{"compound": "FeAl", "space_group": "Imma", "observed": "FeAl (Pm-3m): density = 5.6 g/cm³", "method": "r²SCAN", "a-axis lattice constant [Å]": 3.132, "unit cell dimension b [Å]": 4.013, "c-axis lattice parameter [Å]": 8.097, "calculated density [g/cc]": 5.406, "mean distance to the closest neighbouring atom [Å]": 2.474, "shortest Fe–neighbor distance in the first coordination shell [Å]": 2.396}
{"compound": "ZnAl2SnN4", "space_group": "I-4", "method": "HSE06+BSE", "index of refraction at 589 nm (excitons included)": 2.428}
{"compound": "ScI3", "space_group": "R-3", "method": "PET-OMat-S+D3(BJ) (machine-learned potential)", "remark": "without LO-TO splitting", "highest-frequency Γ mode without LO–TO splitting [cm^-1]": 253}
{"compound": "SrCa2Cd", "space_group": "P4mm", "method": "r²SCAN", "calculated VBM–CBM gap [eV]": 0.0}
{"compound": "TaNb2Sb3", "space_group": "Imm2", "system": "at 1.5 GPa", "method": "HSE06", "volume [Å^3/atom]": 21}
{"compound": "CdGa3", "space_group": "P4/mmm", "method": "r²SCAN", "calculated VBM–CBM gap [eV]": 0.0}
{"compound": "fergusonite LuNbO4", "method": "r²SCAN", "average high-frequency dielectric constant": 4.620, "n_avg (long-wavelength limit, mean over directions)": 2.150}
{"compound": "CsRbHOBr", "space_group": "Cm", "method": "r²SCAN", "remark": "without LO-TO splitting", "highest-frequency Γ mode without LO–TO splitting [cm^-1]": 3790}
{"compound": "CsKScBiTe4", "space_group": "P2/m", "method": "r2SCAN+D3(BJ)", "static ε_r": 20}
{"compound": "Au4Se4Br3Cl", "space_group": "P1", "method": "HLE16", "remark": "doubtful", "average high-frequency dielectric constant": 8.133, "n_avg (long-wavelength limit, mean over directions)": 2.852}
{"compound": "Mg4CuTl", "space_group": "I422", "method": "r2SCAN+rVV10", "density of states within about 0.2 eV of the Fermi energy [states/eV per atom]": 0.357}
{"compound": "Cs2SnCl4Br2", "space_group": "C2/m", "method": "GGA-PBEsol", "calculated VBM–CBM gap [eV]": 2.0}
{"compound": "Mn4BC", "space_group": "I422", "method": "r²SCAN", "remark": "without LO-TO splitting", "highest-frequency Γ mode without LO–TO splitting [cm^-1]": 634}
{"compound": "YRu2P2", "space_group": "I4/mmm", "method": "HSEsol", "density of states within about 0.2 eV of the Fermi energy [states/eV per atom]": 0.266}
{"compound": "In3GaP2Sb2", "space_group": "Cm", "system": "at 2 GPa", "method": "GGA-PBEsol", "volume [Å^3/atom]": 27}
{"compound": "HfPtSi", "space_group": "F-43m", "system": "+2% uniaxial strain along [001]", "observed": "unstrained HfPtSi (Pnma): volume = 15.91 Å³/atom (diffraction)", "method": "LDA", "volume [Å^3/atom]": 18}
{"compound": "Ba3SrAu2O4Cl2", "space_group": "Cm", "method": "GGA-PBEsol", "remark": "doubtful", "CBM effective mass [m_0]": 0.66}
{"compound": "Sn7GeAs8Se8", "space_group": "P2", "system": "at 3 GPa", "method": "r2SCAN+D3(BJ)", "lowest optical phonon frequency at Γ (imaginary shown as negative) [cm^-1]": 27.04}
{"compound": "cinnabar (HgS)", "space_group": "P3221", "system": "+1% biaxial strain in the (0001) plane", "observed": "unstrained HgS (red HgS, P3121): band gap = 2.1 eV", "method": "DD-r2SCANH", "calculated VBM–CBM gap [eV]": 2.4}
{"compound": "AlGa3P2Sb2", "space_group": "C2", "method": "HSE06", "volume [Å^3/atom]": 24}
{"compound": "La2Rh3Ni", "space_group": "R-3m", "method": "GGA-PBEsol", "density of states within about 0.4 eV of the Fermi energy [states/eV per atom]": 0.625, "arithmetic mean of the Voigt and Reuss shear moduli [GPa]": 45.14, "aggregate Young's modulus Y (VRH) [GPa]": 122.8, "single-crystal elastic constant C11 [GPa]": 220.3, "single-crystal elastic constant C12 [GPa]": 109.8, "single-crystal elastic constant C13 [GPa]": 105.9}
{"compound": "NiAgCu2", "space_group": "P4mm", "method": "MACE-MPA-0 (machine-learned potential)", "arithmetic mean of the Voigt and Reuss shear moduli [GPa]": 45.46, "aggregate Young's modulus Y (VRH) [GPa]": 121.6, "single-crystal elastic constant C11 [GPa]": 194.3, "single-crystal elastic constant C12 [GPa]": 66.38, "single-crystal elastic constant C13 [GPa]": 113.8, "single-crystal elastic constant C33 [GPa]": 147.4}
{"compound": "Pd", "space_group": "Cmcm", "observed": "Pd (phase not stated): band gap = 0 eV (a metal, no gap)", "method": "r²SCAN", "calculated VBM–CBM gap [eV]": 0.0}
{"compound": "Rb2Cd2F4BrCl", "space_group": "I4mm", "method": "HSE06", "calculated VBM–CBM gap [eV]": 4.5}
{"compound": "TiNi5", "space_group": "Cmmm", "system": "-3% uniaxial strain along [001], other dimensions held", "method": "HSE06", "calculated VBM–CBM gap [eV]": 0.0}
{"compound": "XA-type Ti2CoAl", "method": "PBEsol+SOC", "density of states within about 0.2 eV of the Fermi energy [states/eV per atom]": 1.046, "maximum site-projected spin moment [μB]": 1.121, "largest orbital moment magnitude on any atom [μB]": 0.021}
{"compound": "V2MoFe", "space_group": "F-43m", "method": "mBEEF", "remark": "doubtful", "volume [Å^3/atom]": 14}
{"compound": "HfTiGe2", "space_group": "R-3m", "method": "PBEsol+DMFT", "max. long-lived d moment (PM state) [μB]": 0.048, "highest instantaneous on-site magnetic moment of the d electrons [μB]": 1.556, "quasiparticle mass enhancement": 1.065}
{"compound": "CdI2-type SiS2", "space_group": "P-3m1", "system": "+1.5% uniaxial strain along [11-20]", "observed": "unstrained SiS2 (I-42d): volume = 21.34 Å³/atom (diffraction)", "method": "PBEsol+D3", "volume [Å^3/atom]": 18}
{"compound": "Al2GeS", "space_group": "I-42d", "method": "r²SCAN", "CBM effective mass [m_0]": 0.32}
{"compound": "1T-PdSe2", "space_group": "P-3m1", "method": "r2SCAN-L", "remark": "doubtful", "average electron speed at the Fermi level [10⁵ m/s]": 4.641}
{"compound": "SrCa2O3", "space_group": "P-3m1", "method": "mBJ", "calculated direct band gap [eV]": 5.270}